Calculated properties

CaB6 (calcium hexaboride) (Pm-3m, #221) was studied in DFT-PBE (remark: without LO-TO splitting), where its highest optical phonon frequency at Γ equals 1265 cm^-1. In the lab, it shows a highest zone-centre phonon of 1291 cm⁻¹ (13 K, Raman scattering). Within SevenNet-0 (machine-learned potential), Pt8Bi2Te (P4/mmm, #123) (remark: without LO-TO splitting) is found to have a highest optical phonon frequency at Γ of 156 cm^-1.